Task: estimate the GW (G0W0@HSE06) result for alpha-gallium oxide (space group R-3c).
Answer: calculated largest gap near EF 5.485 eV and calculated energy of the lowest unoccupied state relative to the highest occupied state 5.485 eV
As measured, it has a band gap of 5.1 eV (α, corundum).

Q: What does r2SCAN meta-GGA give for a Sn-for-Cu substitution (Sn_{Cu}) in chalcopyrite copper aluminum ditelluride (1 out of 10)?
A: The calculated largest gap near EF is 1.395 eV and the calculated energy of the lowest unoccupied state relative to the highest occupied state is 0.000 eV.
Experiment gives undoped CuAlTe2 (I-42d) a band gap of 2.06 eV.

Task: estimate the r2SCAN meta-GGA result for a C-for-N substitution (C_{N}) (site 2 of 8) in InAlN2 (space group Pm) (6.25% C substitution) (remark: doubtful: the k-mesh, or the interpolation on it, may be too coarse).
Answer: calculated largest gap near EF 0.616 eV and calculated energy of the lowest unoccupied state relative to the highest occupied state 0.000 eV
In experiments on Al0.5In0.5N (alloy, wurtzite, P63mc), the optical gap is 2.56 eV (film, sputtered on sapphire, degenerate n-type 10^20-10^21 cm-3, Burstein-Moss shifted).

Task: estimate the r2SCAN+rVV10 result for neutral antisite Bi on the P sublattice (Bi_{P}) in Ba4PBiO (space group I4mm) (supercell size: 35 atoms).
Answer: calculated largest gap near EF 0.829 eV and calculated energy of the lowest unoccupied state relative to the highest occupied state 0.829 eV

Task: estimate the DFT (PBEsol) result for a Sb-for-Mg substitution (Sb_{Mg}) in Mg2HgZnSe4 (space group I-42m) (1 out of 8).
Answer: calculated largest gap near EF 0.393 eV and calculated energy of the lowest unoccupied state relative to the highest occupied state 0.000 eV

Q: What does r2SCAN0 give for a Pb-for-Y substitution (Pb_{Y}) (site 1 of 2) in La3YO6 (space group R-3) (1 out of 4) (remark: doubtful)?
A: The calculated largest gap near EF is 2.189 eV.

Task: estimate the r2SCANh result for a Cu-for-Cd substitution (Cu_{Cd}) in CdSnGe2O7 (space group Imma) (1 out of 4) (remark: doubtful: the cell's symmetry or starting geometry may have kept it from a lower structure).
Answer: calculated largest gap near EF 2.197 eV and calculated energy of the lowest unoccupied state relative to the highest occupied state 2.197 eV

Q: What does HSE06 hybrid DFT give for Rh substituting for Si in Si2CN4 (space group Aea2) (12.5% Rh)?
A: The calculated largest gap near EF is 1.555 eV, the calculated energy of the lowest unoccupied state relative to the highest occupied state is 1.352 eV, the total spin magnetic moment of the cell is 1 Bohr magnetons and the largest single-site spin moment (m_max) is 0.408 Bohr magnetons.

Q: What does HISS give for a neutral Li vacancy in LiAgCl2 (space group I-42d) (32-atom cell)?
A: The calculated largest gap near EF is 4.390 eV, the calculated energy of the lowest unoccupied state relative to the highest occupied state is 0.000 eV, the total spin magnetic moment of the cell is 1 Bohr magnetons and the largest single-site spin moment (m_max) is 0.164 Bohr magnetons.

Q: What does HSE06 hybrid DFT give for Cd substituting for In (next to 2 As and 2 Sb) in In3Al3As4Sb2 (space group P2) (1 in 6)?
A: The calculated largest gap near EF is 0.789 eV and the calculated energy of the lowest unoccupied state relative to the highest occupied state is 0.000 eV.

Q: What does PBEsol+D3 give for InGa2Al5As8 (space group Cm)?
A: The calculated largest gap near EF is 0.898 eV and the calculated energy of the lowest unoccupied state relative to the highest occupied state is 0.898 eV.

Q: What does r2SCAN+rVV10 give for a Zn-for-Bi substitution (Zn_{Bi}) in skippenite (Bi2Se2Te) (1 out of 14)?
A: The calculated largest gap near EF is 1.166 eV and the calculated energy of the lowest unoccupied state relative to the highest occupied state is 0.000 eV.
Measurements on undoped Bi2Se2Te (alloy, R-3m) find a band gap of 0.25 eV (ARPES at 10-80 K).

Q: What does HSE06 hybrid DFT give for a neutral missing Pb atom (V_{Pb}) in monazite-type lead selenate (supercell size: 24 atoms)?
A: The calculated largest gap near EF is 2.686 eV and the calculated energy of the lowest unoccupied state relative to the highest occupied state is 1.538 eV.
In the lab, undoped PbSeO4 (P21/c) shows a band gap of 4.3 eV (powder, diffuse reflectance).

Q: What does HSE06 hybrid DFT give for Si substituting for O in cubic Sc2O3 (space group Ia-3) (1 in 24)?
A: The calculated largest gap near EF is 2.587 eV and the calculated energy of the lowest unoccupied state relative to the highest occupied state is 2.295 eV.
Experimentally, undoped Sc2O3 (Ia-3) has a band gap of 5.7 eV.

Task: estimate the HSE06 hybrid DFT result for a Hg-for-Zn substitution (Hg_{Zn}) in Cu2ZnSnS4 (CZTS) (space group I-42m) (1 out of 4).
Answer: calculated largest gap near EF 1.107 eV and calculated energy of the lowest unoccupied state relative to the highest occupied state 1.107 eV

Q: What does HSE06 hybrid DFT give for GaAl2N3 (space group P4/nmm)?
A: The calculated largest gap near EF is 3.839 eV and the calculated energy of the lowest unoccupied state relative to the highest occupied state is 3.839 eV.
Experimentally, GaAl2N3 (alloy, P63mc) has a band gap of 4.87 eV (film, optical transmittance and reflectance).

Q: What does DD-r2SCANH give for Cd substituting for Tl in CsTlCl2 (space group R3m) (25% Cd) (remark: doubtful)?
A: The calculated largest gap near EF is 3.025 eV.

Task: estimate the HSE06 hybrid DFT result for a neutral missing S atom (V_{S}) (site 2 of 3) in WMo3S6Se2 (space group Imm2) (supercell size: 24 atoms).
Answer: calculated largest gap near EF 0.858 eV and calculated energy of the lowest unoccupied state relative to the highest occupied state 0.858 eV

Task: estimate the HSE06 hybrid DFT result for Mg3CdZn4O8 (space group P3m1).
Answer: calculated largest gap near EF 2.145 eV and calculated energy of the lowest unoccupied state relative to the highest occupied state 2.145 eV

Q: What does HSE06 hybrid DFT give for Ca substituting for Mg (site 2 of 2) in Mg3CdO4 (space group Pmn21) (1 in 12)?
A: The calculated largest gap near EF is 3.654 eV and the calculated energy of the lowest unoccupied state relative to the highest occupied state is 3.654 eV.

Q: What does SCAN give for neutral interstitial O (O_{i}) in In7AlN8 (space group P3m1) (supercell size: 48 atoms)?
A: The calculated largest gap near EF is 0.283 eV and the calculated energy of the lowest unoccupied state relative to the highest occupied state is 0.283 eV.

Q: What does B3PW91 give for Co substituting for Al (15-fold site) in Fe3Al2Si3 (space group P-1) (1 in 8) (remark: doubtful: the moment doesn't fit the electron count, so bands are partly filled on this k-mesh)?
A: The calculated largest gap near EF is 0.271 eV, the calculated energy of the lowest unoccupied state relative to the highest occupied state is 0.000 eV, the total spin magnetic moment of the cell is 2.25 Bohr magnetons and the largest single-site spin moment (m_max) is 2.036 Bohr magnetons.
As measured, undoped Fe3Al2Si3 (P-1) has a band gap of 0.18 eV (polycrystal, Arrhenius plot of resistivity).

Q: What does HSE06 hybrid DFT give for a neutral missing Ti atom (V_{Ti}) in NaAu3TiTe4 (space group P-43m) (supercell size: 36 atoms)?
A: The calculated largest gap near EF is 0.893 eV and the largest single-site spin moment (m_max) is 0.221 Bohr magnetons.

Task: estimate the HSE06 hybrid DFT result for a neutral O interstitial in Ba3Ti2PbO9 (space group Amm2) (30-atom cell).
Answer: calculated largest gap near EF 2.198 eV and calculated energy of the lowest unoccupied state relative to the highest occupied state 2.198 eV